We ran PBEsol+DMFT on TaCoSi (space group F-43m) and found that its calculated Eg is 1.14 eV.
We ran vdW-DF3-opt2 on SSb (space group P-3m1, #164) (-1% (0001) biaxial strain) and found that its E_strain is 1.454 meV atom⁻¹ and its ⟨σ∥⟩ (tension positive) is -0.914 GPa.
We ran SevenNet-0 (machine-learned potential) on C15 ZrFe2 (space group Fd-3m) (-1.5% biaxial strain in the (001) plane) and found that its cell volume per atom is 14.4 Å³/atom. When unstrained ZrFe2 (Fd-3m) is measured, the volume is 14.83 Å³/atom (diffraction).
We ran DFT (PBEsol) on Y4PdGa3 (space group Imm2) and found that its formation energy from the elements is -0.72 eV atom⁻¹.
When GaO₃Sc (space group C2/c, #15) is calculated with SCAN+rVV10, the conduction-band effective mass is 0.49 m_0.
We ran PET-MAD-S 1.6+D3(BJ) (machine-learned potential) on AsCl₂PTe₂ (space group Cm, #8) and found that its arithmetic mean of the Voigt and Reuss shear moduli is 14.44 GPa, its Young's modulus (Voigt–Reuss–Hill average) is 34.32 GPa and its Hill-averaged Poisson ratio is 0.188.
We ran sX-LDA on Cl₆RbTa (space group C2/m, #12) (remark: doubtful) and found that its conduction-band effective mass is 1.66 m_0.
When V4Mn3Ru (space group Pmmm) is calculated with DFT (PBEsol), the density of states N(E) averaged over approximately EF ± 0.2 eV is 0.599 states/eV per atom.
We ran DFT (PBEsol) on Pt₇Ta₆ (space group R-3m, #166) and found that its density of states N(E) averaged over approximately EF ± 0.4 eV is 0.768 states/eV per atom, its arithmetic mean of the Voigt and Reuss shear moduli is 84.90 GPa, its Young's modulus (Voigt–Reuss–Hill average) is 230.5 GPa, its elastic constant C11 is 481.4 GPa, its elastic constant C12 is 192.3 GPa and its elastic constant C13 is 149.4 GPa.
When TaNbIr6 (space group P-6m2) is calculated with r2SCAN meta-GGA, the a-axis lattice constant is 5.550 Å, the cell parameter along the c axis is 4.463 Å, the density ρ is 19.91 g/cm3, the mean nearest-neighbor separation is 2.739 Å, the distance from iridium to the closest atom in its first coordination shell is 2.729 Å and the largest Ir–ligand distance in the first coordination shell is 2.820 Å.
We ran r2SCAN meta-GGA on CSiTi₂ (space group P6₃/mmc, #194) and found that its density ρ is 4.374 g/cm3, its mean nearest-neighbor separation is 2.259 Å, its a-axis lattice constant is 3.051 Å, its cell parameter along the c axis is 12.79 Å and its mean bond length between the Ti site and its 3 nearest neighbours is 2.119 Å. Experimentally, it has a = 3.047, c = 12.804 Å (powder XRD).
When BS₂SeY₄ (space group P2/m, #10) is calculated with HSE06 hybrid DFT, the calculated Eg is 0.00 eV.